| Formula | Symmetry | System | Theory | Remark | Highest zone-center phonon frequency [cm⁻¹] | observed |
|---|---|---|---|---|---|---|
| wurtzite ZnSe | P6₃mc, No. 186 | biaxially strained by +2% in the (0001) plane | PET-MAD-S 1.6 (machine-learned potential) | without LO-TO splitting | 207 | unstrained ZnSe (zinc blende, F-43m): highest zone-centre phonon 205 cm⁻¹ (powder, 300 K, Raman scattering) |